zircon (ZrSiO4) | PET-OMAD, Reuss's bound at 300 K, on a structure that the potential relaxed and DFT didn't | bulk modulus: 203 GPa [experimental value: bulk modulus = 230 GPa (zircon, tetragonal, earlier measurement)]
half-Heusler HfCoSb | r2SCAN+D4 | bulk modulus: 156 GPa
K2Mg(CO3)2 [R-3m] | RPBE | bulk modulus: 35 GPa [experimental value: bulk modulus = 57 GPa (single crystal, synchrotron single-crystal XRD in a diamond-anvil cell)]
hcp lutecium | r2SCAN0 | bulk modulus: 50 GPa [experimental value: bulk modulus = 47.6 GPa (CRC handbook value)]
EuB6 [Pm-3m] | optB86b-vdW | bulk modulus: 157 GPa [experimental value: bulk modulus = 167 GPa (200 K, from elastic constants)]
LiI [Fm-3m] | rVV10 | bulk modulus: 23 GPa [experimental value: bulk modulus = 16.8 GPa (piston volume)]
CsTi3Bi5 [P6/mmm] | revPBE | bulk modulus: 19 GPa
lithium strontium aluminum fluoride (LiSrAlF6) [P-31c] | HSE06+D3 | bulk modulus: 67 GPa
CeRhAs [Pnma] | PBE, Reuss's bound, as under hydrostatic pressure | bulk modulus: 90 GPa [experimental value: bulk modulus = 70 GPa (250 K, synchrotron powder XRD in a diamond anvil cell to 2.5 GPa)]
CoFe2O4 [Imma] | DFT-LDA | bulk modulus: 255 GPa [experimental value: CoFe2O4 (Fd-3m): bulk modulus = 185.7 GPa]
pyrite FeS2 [Pa-3] | PET-OMat, Reuss's bound at 300 K, on a structure that the potential relaxed and DFT didn't | bulk modulus: 147 GPa [experimental value: bulk modulus = 147.4 GPa (pyrite)]
CuCrO2 [R-3m] | optB86b-vdW, Reuss's bound, as under hydrostatic pressure | bulk modulus: 133 GPa [experimental value: bulk modulus = 156 GPa (delafossite, powder, 298 K, 3rd-order Birch-Murnaghan fit, high-pressure XRD)]